{"compound": "triclinic IrPd2Ge4", "space_group": "No. 2", "method": "r2SCAN+rVV10", "density of states within about 0.2 eV of the Fermi level [states/eV per atom]": 0.301}
{"compound": "tetragonal La2Pd2Sn", "space_group": "No. 127", "method": "r²SCAN", "computed band gap [eV]": 0.0}
{"compound": "Co3Al4", "space_group": "I4/mmm", "method": "SevenNet-l3i5 (machine-learned potential)", "energy of formation [eV per atom]": -0.5}
{"compound": "monoclinic Ta3SnGe5", "space_group": "No. 5", "method": "MACE-MPA-0 (machine-learned potential)", "energy of formation [eV per atom]": -0.1}
{"compound": "C20H18", "space_group": "C2", "method": "rVV10", "mean electron mass [electron masses]": 3.16}
{"compound": "orthorhombic Cu3PSe4", "space_group": "No. 31", "method": "SevenNet-l3i5 (machine-learned potential)", "volume [Å³ per atom]": 21, "experimental value": "volume = 20.39 Å³/atom (diffraction)"}
{"compound": "α-TiPt", "system": "+1.5% strain applied along the [010] axis", "method": "MEAM (force field)", "volume [Å³ per atom]": 16, "experimental value": "unstrained TiPt (Pm-3m): volume = 16.26 Å³/atom (diffraction)"}
{"compound": "tetragonal Tl2TeO4", "space_group": "No. 139", "method": "SevenNet-0 (machine-learned potential)", "remark": "doubtful: it relaxed to a cell whose proportions differ from the given one's by over 8%", "bulk modulus [GPa]": 25}
{"compound": "triclinic Ag2Mo2O7", "system": "+2% (100) biaxial strain", "method": "GW (G0W0@r2SCAN)", "computed band gap [eV]": 3.7, "experimental value": "unstrained Ag2Mo2O7 (P-1): band gap = 2.63 eV (diffuse reflectance)"}
{"compound": "Ti5Pd2", "space_group": "I4/mmm", "method": "r²SCAN", "computed band gap [eV]": 0.0}
{"compound": "cubic NaPbCoH6", "space_group": "No. 216", "method": "SCAN", "energy of formation [eV per atom]": -0.1}
{"compound": "monoclinic TeAsBr", "space_group": "No. 12", "method": "HSE06+D3", "volume [Å³ per atom]": 29}
{"compound": "cubic NaNbO3", "space_group": "No. 221", "system": "P = 4 GPa", "method": "HSE06+BSE", "binding energy of the lowest direct exciton [eV]": 0.301, "energy of the lowest bright exciton [eV]": 3.568, "refractive index at 589 nm with excitons": 2.475}
{"compound": "monoclinic NiPt2PdSi4", "space_group": "No. 6", "method": "DFT-LDA", "energy of formation [eV per atom]": -0.7}
{"compound": "monoclinic Au5In", "space_group": "No. 10", "method": "AM05", "density of states within about 0.2 eV of the Fermi level [states/eV per atom]": 0.309}
{"compound": "orthorhombic TaTiCo3Al3", "space_group": "No. 25", "method": "GGA-PBEsol", "computed band gap [eV]": 0.0}